First-principles data

[RPBE] MgZn4CuO6 (P3m1): DOS near EF (about ±0.4 eV) = 0.242 states/eV per atom, electron spin polarization in an energy window around EF = -32.50 %, maximum local spin moment = 0.309 μB
[r2SCAN] WV3O8 (Cmmm): DOS near EF (about ±0.4 eV) = 0.340 states/eV per atom, electron spin polarization in an energy window around EF = 91.20 %, maximum local spin moment = 1.628 μB
[r2SCAN] HfWSi (#216): enthalpy of formation = 0.64 eV atom⁻¹
[PET-MAD-S 1.6 (machine-learned potential)] AlN, +1.5% biaxial strain parallel to (0001): E(ε) − E(0) = 6.419 meV atom⁻¹, average in-plane stress (tensile positive) = 6.321 GPa
[PBE] In2TeS (Ima2), +6.75% shear strain between [100] and [010]: E(ε) − E(0) = 4.068 meV atom⁻¹, shear stress component = 0.625 GPa
[PBE] Sc3In2N5 (#139), -2% biaxial strain parallel to (001): V/N = 11.8 Å³/atom
[r2SCAN] NaBiO2 (R-3m): calculated band gap = 0.58 eV
[PBE+D3(BJ)] CuC5N3H4S (#4), +1% biaxial strain parallel to (001): unit cell dimension a = 3.773 Å, unit-cell edge length b = 10.66 Å, cell parameter along the c axis = 8.095 Å, ρ = 2.083 g/cc, nearest-neighbor distance averaged over all atoms = 1.235 Å, d_min(Cu–first shell) = 1.887 Å
[RPBE] BaSrTi2O6 (Pmm2) (remark: doubtful: the cell's symmetry or starting geometry may have kept it from a lower structure): calculated lowest direct band-gap energy E_dir = 2.247 eV [measured: BaSrTi2O6 (alloy, Pm-3m): smallest direct gap 3.96 eV (film, optical transmittance)]
[SCAN] LuGaO3 (#194), constrained to the LuAlO3 lattice: reciprocal of the direction-averaged inverse hole effective mass = 1.188 m₀
[PBE] breithauptite (NiSb) (P63/mmc): DOS near EF (about ±0.2 eV) = 0.514 states/eV per atom, mean carrier speed at the Fermi energy = 6.567 10⁵ m/s
[PET-OMat-S (machine-learned potential)] MgHgO2 (#156): C44 = 26.69 GPa
[rigid-ion Morse (force field)] SnO2 (#180): min. optical phonon freq. at Γ (imag. as negative) = 22.03 1/cm
[r2SCAN] Zn2SSe (#160), under 3 GPa pressure (remark: doubtful: it includes the strain energy of another functional's geometry): enthalpy relative to the P3m1 phase = -1.63 meV atom⁻¹
[EAM (force field)] CoAu2Ag (#25), +1.5% biaxial strain parallel to (001): V/N = 15.7 Å³/atom
[PET-OMat-S (machine-learned potential)] RbSn2PCl6 (#123): V/N = 32.0 Å³/atom